[r2SCAN meta-GGA] In4AlP4Sb(100) surface (I-4m2, #119), 8.4 Å film: ionization potential = 4.8 eV
[PBEsol+DMFT] TiTaFeCo (F-43m, #216): largest screened d-shell local moment in the paramagnetic phase = 0.657 μ_B, largest instantaneous d-electron local moment = 1.786 μ_B
[DFT (PBEsol)] Y2Sc3SiTe5 (C2/m, #12): calculated band gap = 0.0 eV
[r2SCAN meta-GGA] MgZn2WN4(100) surface (I-42m, #121), 9.4 Å film: ionization potential = 5.9 eV
[HSE06 hybrid DFT] B4P2AsSb(010) surface (Cm, #8), 6.7 Å film: surface energy σ = 1.6 J/m2
[HSE06 hybrid DFT] chalcopyrite AgInTe2, molybdenum-for-indium substitution, 1 in 8: calculated largest gap near E_F = 0.625 eV, calculated gap between the highest occupied and lowest unoccupied levels = 0.625 eV, total spin magnetic moment of the cell = 1 μ_B, maximum site-projected spin moment = 0.834 μ_B; vs lab value: undoped AgInTe2 (I-42d): band gap = 1.04 eV
[HSE06 hybrid DFT] La2SnO5(100) surface (Pbam, #55), 9.8 Å film: ionization potential = 6.7 eV
[DFT (PBEsol)] Fe2Al3Si (Fd-3m, #227), cobalt-for-silicon substitution, 1 in 4: substitution energy = 1.5 eV
[r2SCAN meta-GGA] Cd3SeTe2 (C222), As substituting for Te (site 2 of 3), 12.5% As: calculated largest gap near E_F = 0.807 eV, calculated gap between the highest occupied and lowest unoccupied levels = 0.000 eV
[DFT (PBEsol)] CsCl-type LaTl (Pm-3m): heat of formation = -0.5 eV atom⁻¹
[r2SCAN meta-GGA] PrLiIn5 (P4/mmm, #123): mean atomic volume = 25 Å3/atom
[MACE-MPA-0 (machine-learned potential)] NpB6 (P4/mmm), neutral B vacancy (site 2 of 2), 28-atom cell, B-rich: energy of formation = 1.4 eV
[MS-B86bl] AgAuSn (F-43m, #216), neutral tin-on-silver antisite, 24-atom cell: density of states within about 0.4 eV of the Fermi energy = 0.358 states/eV per atom
[DFT-LDA] Ba2GeO4 (I4/mmm, #139): calculated minimum direct energy gap = 2.969 eV
[HSE06 hybrid DFT] V2MoCr (Fm-3m): density of states within about 0.4 eV of the Fermi energy = 0.753 states/eV per atom
[rVV10] Nb2Mo2S3Se5 (Cm, #8), two-dimensional crystal, 2 layers (remark: doubtful): work function = 5.8 eV